Calculated properties

[r²SCAN+rVV10] Ca2BeH2F4 (I-42m): volume = 13.0 Å³/atom
[r²SCAN+U+rVV10] Ni2TiO4 (Fd-3m): volume = 10.3 Å³/atom
[r²SCAN+U] AgCu2HfTa3O11 (C2/c): volume = 12.1 Å³/atom
[r²SCAN+rVV10] SbNOF6 (P21): volume = 13.5 Å³/atom
[DFT-r2SCAN] Co2Ti10CN4I3 (P-4m2): volume = 17.8 Å³/atom
[HSEsol] chalcopyrite CuGaS2 (I-42d): volume = 18.3 Å³/atom [experiment: volume 18.75 Å³/atom (diffraction)]
[r²SCAN+rVV10] Cu2ZnGaTe4 (I-42m): volume = 26.5 Å³/atom
[DFT-r2SCAN] ordered Mg0.25Zn0.75Ag (Im-3m): volume = 16.0 Å³/atom
[DFT-r2SCAN] LiCr2Te4 (C2/m): volume = 25.5 Å³/atom
[DFT-r2SCAN] Ca3Al2Ge2 (Immm): volume = 24.8 Å³/atom
[r²SCAN+rVV10] Au3Sn2Si3P6 (I-43m): volume = 19.5 Å³/atom
[DFT-r2SCAN] La3Lu5Pd4 (Pmm2): volume = 26.6 Å³/atom
[DFT-r2SCAN] Zr3C2O2 (R-3m): volume = 12.4 Å³/atom
[DFT-r2SCAN] MnCo2B4 (Immm): volume = 7.7 Å³/atom
[DFT-r2SCAN] Re6RuOs (P-3m1): volume = 14.4 Å³/atom
[DFT-r2SCAN] Y3SnN (Pm-3m): volume = 22.0 Å³/atom
[DFT-r2SCAN] Ba4Pd3Si20 (Pm-3n): volume = 20.7 Å³/atom
[r²SCAN+rVV10] Hg3Mo8Se16 (R3m): volume = 22.3 Å³/atom
[r²SCANh] Cs2Hf3Ge3TeO16 (Cm): volume = 22.0 Å³/atom
[DFT-r2SCAN] ScHfCo4 (F-43m), treated as non-magnetic: volume = 13.0 Å³/atom
[DFT-r2SCAN] Hf2Fe3Co (R-3m): volume = 14.3 Å³/atom
[DFT-r2SCAN] MnFe (P4/mmm): volume = 12.7 Å³/atom
[DFT-r2SCAN] Fe2Co2AlB4 (Immm): volume = 8.5 Å³/atom
[r²SCANh] LaAsS3 (P21/m): volume = 23.5 Å³/atom
[DFT-r2SCAN] Ti7N (R-3): volume = 15.7 Å³/atom
[DFT-r2SCAN] K3Sr5ThF17 (Pm): volume = 16.0 Å³/atom
[DFT-r2SCAN] BaSeO3 (R3m): volume = 16.8 Å³/atom
[DFT-r2SCAN] Ca9Pd (P-31m): volume = 40.0 Å³/atom
[DFT-r2SCAN] Nb3O (R-3c): volume = 14.9 Å³/atom
[DFT-r2SCAN] MgSnP2 (P-4m2): volume = 24.9 Å³/atom
[r²SCAN+U] NaCuO2 (Pnnm): volume = 11.2 Å³/atom [experiment: NaCuO2 (C2/m): volume 11.45 Å³/atom (diffraction)]
[DFT-r2SCAN] PbSnSbO6 (P312): volume = 13.6 Å³/atom